formula & space group & functional & remark & result & experiment \\
\hline
Zr3Al3Si4 & Cmmm & r2SCAN & - & ΔEf -0.58 eV per atom & - \\
three-coordinated vacancy adjacent to two Sn dopants in the polar phase of HfO2 (Δμ(O) = −3 eV) & - & VASP (PBEsol, Makov-Payne) & - & energy depth of the first captured electron 2.64 eV; vertical trap depth of the first electron 3.83 eV; binding energy 0.423 eV & - \\
elpasolite Cs2NaErCl6 & - & r2SCAN+rVV10 & - & ΔEf -2.54 eV per atom & formation enthalpy = -2405 kJ/mol (ideal cryolite (elpasolite), cubic, single crystal, 298 K, solution calorimetry with thermochemical cycle) \\
CdRh2Se4 & Fd-3m & HSE06 & - & calculated electronic band gap 1.29 eV & - \\
Er3Cu4Sn4 (011) surface & Immm & r2SCAN & - & molecular H2 adsorption energy (DFT, r2SCAN) -0.27 eV & - \\
anti-litharge CuI & - & r2SCAN+D4 & - & net magnetization 0.00 μB/atom & - \\
Nd3AlTi3O12 & P1 & HSE06 & 4f levels left out & calculated min. direct gap 3.92 eV & - \\
Ru: the Ru(0001) surface with 1 F and 2 H added, structure 68a5b2 & - & r2SCAN & - & energy change from the start -3.56 eV & - \\
Ra(OH)2 & C2 & HSE06 & - & calculated min. direct gap 5.92 eV & - \\
solid solution of 8 mol% ZnS in ZnSe, Na-doped at a level of 10^17 cm⁻³, grown under hydrogen (10^−1 bar, 775 °C, anion share 1) and thermally annealed at 500 °C & - & our DFT code (r2SCAN) & hydrogen from H2 or its compound with the anion, whichever gives it the lower chemical potential & common logarithm of the number of holes per cubic centimeter 17.32; solute supersaturation Δμ -0.271 eV & - \\
Pt3Cd (201) surface & Cmmm & PBE & - & surface energy per unit area 1.16 J m⁻² & - \\
4H polytype of SiC containing 10^18.3 Al dopant atoms/cm³ after growth at 1450 °C in a 10^−1 bar hydrogen ambient with anion share 0.6 & - & VASP (PBEsol with hybrid band edges) & hydrogen from H2 or its compound with the anion, whichever gives it the lower chemical potential & common logarithm of the number of holes per cubic centimeter 16.09; acceptor ionisation energy 0.354 eV; log10(compensating charge concentration [cm^-3]) 14.49; solute supersaturation Δμ -0.471 eV & - \\